First-principles data

Crystal  Space group  System  Theory  Remark  Result  lab value
tetragonal V<sub>2</sub>O<sub>2</sub>Se  No. 109  -  DFT (LDA)  -  electronic DOS in a window of about ±0.2 eV centered on the Fermi energy 0.885 states/eV per atom; degree of spin polarisation around E<sub>F</sub> 14.95 %; maximum local spin moment 1.220 μB  -
orthorhombic Co<sub>2</sub>AuGe<sub>2</sub>  No. 51  -  DFT-PBE  -  ΔE<sub>f</sub> -0.07 eV per atom  -
orthorhombic Ag<sub>2</sub>Nb<sub>3</sub>S<sub>6</sub>Te  No. 38  (001) in-plane biaxial strain of +3%  DFT (LDA)  -  electronic DOS in a window of about ±0.4 eV centered on the Fermi energy 0.402 states/eV per atom  -
NiO  -  atomically thin sheet, biaxially strained in plane by -1.5%  DFT-PBE  -  net spin moment 0.50 μB per atom  -
Sn2AlTaO6  P4/mmm  -  DFT-PBE  -  cell volume per atom 12.3 A^3/atom  -
Mo3ReS8  Imm2, no. 44  ε_biax = +1% in the (001) plane  PBE+D3(BJ)  -  cell length a 3.165 angstrom; cell parameter along the b axis 24.34 angstrom; unit cell dimension c 5.437 angstrom; mass density 5.793 g/cc; average nearest-neighbour interatomic distance 2.393 angstrom; shortest center-to-vertex distance in the Re coordination polyhedron 2.370 angstrom  -
O3-NaScO<sub>2</sub>  No. 166  uniaxially strained by -1.2% along [0001]  PET-MAD-S 1.6+D3(BJ) (machine-learned potential)  -  elastic strain energy 0.838 meV/atom; longitudinal stress in uniaxial tension (+) or compression (−) -2.006 GPa  -
InGa3Al2P6  P-4m2  -3% biaxial strain in the (110) plane  GW (G₀W₀@PBE)  -  calculated minimum direct band gap 1.743 eV  -
TiIrO4  Cmmm  +2% uniaxial strain along [001]  MACE-MPA-0 (machine-learned potential)  without LO-TO splitting  ω<sub>max</sub>(Γ) 671 cm^-1  -
trigonal ordered Ge<sub>0.25</sub>Si<sub>0.75</sub>O<sub>2</sub>  No. 143  -  HSE06@PBE  -  calculated energy band gap 6.63 eV  -
hcp Co  -  -  PET-OMat-S (machine-learned potential)  -  cell volume per atom 10.8 A^3/atom  volume = 11.07 Å³/atom (diffraction)
LiAuSe  P63/mmc  on the lattice of LiAuTe  PBE+D3(BJ)  doubtful: it relaxed to a cell whose proportions differ from the given one's by over 8%; without LO-TO splitting  ω<sub>max</sub>(Γ) 264 cm^-1  -
trigonal MoSeTe  No. 156  -  rev-vdW-DF2  -  cell volume per atom 22.8 A^3/atom  -
BiSbSe2Te  R3m  +1.2% biaxial strain in the (0001) plane  PET-OMAD-S+D3(BJ) (machine-learned potential)  without LO-TO splitting  ω<sub>max</sub>(Γ) 180 cm^-1  unstrained BiSbSe2Te (R3m): highest zone-centre phonon = 186.6 cm⁻¹ (5 K, polarised Raman scattering)
monoclinic PbTeO<sub>3</sub>  No. 11  -  BLYP  -  CBM effective mass 2.05 m_0  -
tetragonal CsYCr<sub>2</sub>O<sub>6</sub>  No. 123  -  DFT-PBE  -  mass density 5.970 g/cc; average nearest-neighbour interatomic distance 2.074 angstrom; cell length a 3.964 angstrom; unit cell dimension c 7.468 angstrom; average nearest-neighbor distance at the 12-coordinate Cs site 2.900 angstrom  -
tetragonal CuZn<sub>2</sub>ScSe<sub>4</sub>  No. 121  -  DFT-r2SCAN  doubtful: it includes the strain energy of another functional's geometry  ΔE<sub>f</sub> -0.98 eV per atom  -
tetragonal Fe<sub>2</sub>CoNi<sub>2</sub>  No. 107  -  DFT-r2SCAN  doubtful: it includes the strain energy of another functional's geometry  ΔE<sub>f</sub> -0.01 eV per atom  -
Ti2TaNbSi2Ge2  Pmm2  +2% biaxial strain in the (010) plane  BLYP  -  total DOS at the Fermi energy 0.506 states/eV per atom  -
rhombohedral Ti<sub>3</sub>Ta<sub>2</sub>Nb<sub>2</sub>N<sub>7</sub>  No. 160  -  DFT-PBE  -  cell volume per atom 10.3 A^3/atom  -
Sr2GeCrO6  P-3m1  -  BLYP  -  net spin moment 0.20 μB per atom  -
hexagonal SiGe<sub>2</sub>  No. 187  -  DFT-PBE  -  mass density 4.237 g/cc; average nearest-neighbour interatomic distance 2.434 angstrom; cell length a 3.988 angstrom; unit cell dimension c 19.74 angstrom; average nearest-neighbor distance at the 4-coordinate Si site 2.432 angstrom  -
Cu4AlGa3O8  P-3m1  -  MACE-MPA-0 (machine-learned potential)  -  elastic tensor component C<sub>44</sub> 31.97 GPa  -
tetragonal MnCo<sub>3</sub>  No. 123  (001) in-plane biaxial strain of +1%  revPBE  -  cell volume per atom 12.0 A^3/atom  -
GaSb  -  -  DFT-PBEsol  -  G<sub>VRH</sub> 31.17 GPa; Young's modulus (Voigt–Reuss–Hill average) 77.83 GPa; elastic tensor component C<sub>11</sub> 80.95 GPa; elastic tensor component C<sub>12</sub> 36.90 GPa; elastic tensor component C<sub>44</sub> 39.33 GPa; ν<sub>H</sub> 0.248  shear modulus = 34.2 GPa (isotropic average of measured elastic constants), Young's modulus = 85 GPa (polycrystal, 298 K), C11 = 89.7 GPa (single crystal, 298 K, adiabatic), C12 = 40.3 GPa (cubic), C44 = 43.24 GPa (single crystal, 293 K, ultrasonic), Poisson's ratio = 0.31 (zincblende)
trigonal ordered InP<sub>0.5</sub>Sb<sub>0.5</sub>  No. 156  at p = 3 GPa  DFT (LDA)  -  calculated energy band gap 0.00 eV  -
B20 CoSi  -  -  DFT-PBE  -  ΔE<sub>f</sub> -0.61 eV per atom  formation enthalpy = -24 kcal/mol (FeSi type)
ordered HfS<sub>1.5</sub>Se<sub>0.5</sub>  -  atomically thin sheet  DFT-r2SCAN  -  EA 5.02 eV  -
trigonal YBiIn<sub>2</sub>O<sub>6</sub>  No. 164  (0001) in-plane biaxial strain of +1.5%  HSE06@PBE  -  calculated minimum direct band gap 3.742 eV  -
rhombohedral ordered Hf<sub>0.5</sub>Zr<sub>0.5</sub>C  No. 166  (0001) in-plane biaxial strain of +1%  PET-MAD-S 1.6 (machine-learned potential)  without LO-TO splitting  ω<sub>max</sub>(Γ) 656 cm^-1  -
Pb3ZrHf2O9  Cm  -  DFT-r2SCAN  doubtful: it includes the strain energy of another functional's geometry  ΔE<sub>f</sub> -2.75 eV per atom  -
orthorhombic In<sub>3</sub>Sb  No. 25  (100) in-plane biaxial strain of -3.6%  DFT-PBEsol  -  average of the two in-plane principal stresses (tension taken as positive) -1.036 GPa  -